Computed values

Ag$_2$Sb$_2$MnSe$_6$ (space group C2), 44% unlike-species pairs, C2 ordering by PBEsol => enthalpy of formation -0.22 eV per atom
ordered CuIn$_{0.25}$Ga$_{0.25}$Al$_{0.5}$S$_2$ (space group Amm2) by SCAN (remark: doubtful: it includes the strain energy of another functional's geometry) => enthalpy of formation -0.82 eV per atom
Ag$_2$AsOF$_5$ (space group Imm2) by SOGGA => enthalpy of formation -1.41 eV per atom
ordered Cs$_2$NaSb$_{0.5}$P$_{0.5}$ (space group P$\bar{6}$m2) by r2SCAN => enthalpy of formation -0.44 eV per atom
TiNb3Co7Cu (space group R3m) by BEEF-vdW (remark: doubtful: it includes the strain energy of another functional's geometry) => enthalpy of formation -0.09 eV per atom
RhCo (space group C2/m) by MACE-MPA-0 (machine-learned potential) => enthalpy of formation 0.06 eV per atom
Zr$_5$Al$_3$ (space group I4/mcm) by r2SCAN => enthalpy of formation -0.42 eV per atom; vs measured: formation enthalpy = -384 kJ/mol (Knudsen effusion)
InB$_2$NSb$_2$ (space group P3m1) by PET-MAD-S 1.6 (machine-learned potential) => enthalpy of formation 0.11 eV per atom